{"compound": "SnCaSiO5", "space_group": "C2/c, #15", "method": "DFT-r2SCAN", "high-frequency relative permittivity": 3.21}
{"compound": "kotoite-type Mg3B2O6", "method": "r2SCANh", "high-frequency relative permittivity": 2.70}
{"compound": "sanmartinite (WZnO4)", "method": "DFT-PBE", "high-frequency relative permittivity": 5.23}
{"compound": "scheelite-type NaIO4", "method": "DFT (LDA)", "high-frequency relative permittivity": 3.61}
{"compound": "spinel MnFe2O4", "space_group": "Fd-3m", "method": "B3LYP", "high-frequency relative permittivity": 6.05}
{"compound": "TlCl", "space_group": "Pm-3m, #221", "method": "DFT-HSE06", "high-frequency relative permittivity": 4.61, "measured": "electronic permittivity 5.1 (square of refractive index)"}
{"compound": "montebrasite (LiAlPO5H)", "method": "BLYP", "high-frequency relative permittivity": 2.70}
{"compound": "scheelite-type MoCaO4", "method": "HSE06+D3", "high-frequency relative permittivity": 3.58}
{"compound": "CuCaP2O7", "space_group": "P21/c, #14", "system": "on the r2SCAN+D3 structure", "method": "DFT-HSE06", "remark": "on the structure from r²SCAN+D3", "high-frequency relative permittivity": 2.85}
{"compound": "brucite MgO2H2", "space_group": "P-3m1, #164", "method": "DFT-PBEsol", "high-frequency relative permittivity": 2.73, "measured": "electronic permittivity 2.5 (brucite, single crystal, along c, square of measured refractive index)"}
{"compound": "wolframite-type WMgO4", "method": "DFT-r2SCAN", "high-frequency relative permittivity": 4.06}
{"compound": "VMgLiO4", "space_group": "Cmcm, #63", "method": "HSE06+D3", "high-frequency relative permittivity": 3.31}
{"compound": "ReO3-type ScF3", "system": "on the r2SCAN+D4 structure", "method": "DFT-r2SCAN", "high-frequency relative permittivity": 2.12}
{"compound": "Y3Fe5O12", "space_group": "Ia-3d", "method": "HSE06+D3", "high-frequency relative permittivity": 4.62, "measured": "electronic permittivity 4.84 (garnet)"}
{"compound": "phenacite (Be2SiO4)", "method": "RPBE", "high-frequency relative permittivity": 2.86}
{"compound": "InBr", "space_group": "Cmcm", "method": "revPBE", "remark": "it relaxed far from the starting structure", "high-frequency relative permittivity": 3.36, "measured": "electronic permittivity 6.5"}
{"compound": "CdCl2-type FeCl2", "system": "on the r2SCAN+D4 structure", "method": "DFT-HSE06", "remark": "on the structure from r²SCAN+D4", "high-frequency relative permittivity": 3.35}
{"compound": "FeBaF4", "space_group": "Cmc21, #36", "method": "revPBE", "high-frequency relative permittivity": 2.62}
{"compound": "CuSr2O2Br2", "space_group": "I4/mmm, #139", "system": "on the r2SCAN structure", "method": "DFT-HSE06", "remark": "on the structure from r²SCAN", "high-frequency relative permittivity": 3.81}
{"compound": "seligmannite (CuPbAsS3)", "method": "HSEsol", "high-frequency relative permittivity": 7.98}
{"compound": "BeAlSiO5H", "space_group": "P21/c, #14", "method": "DFT-PBE", "high-frequency relative permittivity": 2.88}
{"compound": "rocksalt CoO", "method": "PBE+U", "high-frequency relative permittivity": 6.20, "measured": "electronic permittivity 5 (rocksalt, paramagnetic, single crystal, 300 K, infrared reflectivity fit up to 2000 cm-1)"}
{"compound": "Li2MoO4", "space_group": "R-3", "method": "RPBE", "high-frequency relative permittivity": 2.71}
{"compound": "alpha-Mo3Bi2O12", "method": "DFT-PBE", "remark": "it relaxed far from the starting structure", "high-frequency relative permittivity": 5.06}